Calculated properties

When the neutral Si_Sn defect in SnSi4C5 (space group P3m1, #156) (40-atom supercell, referenced to the pure elements) is calculated with PET-MAD-S 1.6 (machine-learned potential), the formation energy is -3.23 eV.
We ran rev-vdW-DF2 on La3Pt3In2Ga (space group Amm2) (remark: doubtful: it includes the strain energy of another functional's geometry) and found that its formation energy is -0.97 eV per atom.
When kotoite (Mg3B2O6) is calculated with PBEsol, the volume is 9.3 Å³ per atom. In experiments on it, the volume is 9.29 Å³/atom (diffraction).
When FeLiSSe (space group P3m1, #156) is calculated with r2SCAN, the density of states within about 0.2 eV of the Fermi level is 0.571 states/eV per atom and the mean Fermi velocity is 3.704 10⁵ m/s.
When molybdenum monoarsenide (space group I41md, #109) (biaxially strained by +0.5% in the (001) plane) is calculated with PBEsol, the density of states within about 0.4 eV of the Fermi level is 0.658 states/eV per atom.
When the (010) face of W2GeSi3 (space group Amm2, #38) (film thickness 9.1 Å) is calculated with LDA (remark: doubtful: it includes the strain energy of another functional's geometry), the surface energy is 2.51 J/m².
When HgCd3Se4 (space group P-43m, #215) is calculated with HSE06, the calculated band gap is 1.00 eV.
When MgLi2C2O6 (space group R-3, #148) is calculated with PBE, the formation energy is -1.98 eV per atom.